Simulation summary

formula	symmetry	case	functional	remark	result	experiment
LaY2RhPd2Ge3	Amm2	-	PBEsol	-	optical reflectance for 589 nm light 51.62 %; refractive index at 589 nm 3.640; extinction coefficient κ (λ = 589 nm) 2.926; refractive index at 193 nm 1.232; extinction coefficient κ (λ = 193 nm) 2.297	-
pyrochlore Lu2Pt2O7	-	-3.6% equibiaxial strain in (111)	r2SCAN	doubtful: two programs disagree under PBEsol	optical reflectance for 589 nm light 22.84 %	-
HfTiRhAu3	P4mm, No. 99	-	r2SCAN-L	-	optical reflectance for 589 nm light 51.76 %; refractive index at 589 nm 4.147; extinction coefficient κ (λ = 589 nm) 2.810; refractive index at 193 nm 1.432; extinction coefficient κ (λ = 193 nm) 2.420	-
Pd3Sb4	C2/m	at 7.5 GPa	PBEsol	-	optical reflectance for 589 nm light 64.26 %; refractive index at 589 nm 2.673; extinction coefficient κ (λ = 589 nm) 4.053; refractive index at 193 nm 1.313; extinction coefficient κ (λ = 193 nm) 2.312	-
ordered NaZnGe0.5Sn0.5	P-6m2, No. 187	-	AM05	-	optical reflectance for 589 nm light 44.75 %; refractive index at 589 nm 3.797; extinction coefficient κ (λ = 589 nm) 2.117; refractive index at 193 nm 0.513; extinction coefficient κ (λ = 193 nm) 1.771	-
La7YO12	Pm, No. 6	-	HSE06+BSE	-	optical reflectance for 589 nm light 13.39 %; refractive index at 589 nm 2.154	-
chalcopyrite cadmium tin arsenide	I-42d, No. 122	-	PBEsol	-	optical reflectance for 589 nm light 38.22 %; refractive index at 589 nm 3.366; extinction coefficient κ (λ = 589 nm) 1.652; refractive index at 193 nm 1.046; extinction coefficient κ (λ = 193 nm) 2.300	refractive index 3.7 (experimental value quoted from a compilation)
chromium metal	Im-3m, No. 229	+1% equibiaxial strain in (001)	PBEsol	-	optical reflectance for 589 nm light 62.18 %; refractive index at 589 nm 4.387; refractive index at 193 nm 1.219	unstrained Cr (Im-3m): refractive index 3.281 (at 668 nm)